DFT results

## zincblende boron phosphide, uniaxial strain ε = -1% along [110]
PET-MAD-S 1.6 (machine-learned potential) results
average volume per atom: 11.6 Å3/atom
experiment: unstrained BP (F-43m): volume = 11.68 Å³/atom (diffraction)

## CaTl2I4 (C2/m), at 2 GPa
DFT-PBEsol results
average volume per atom: 34.8 Å3/atom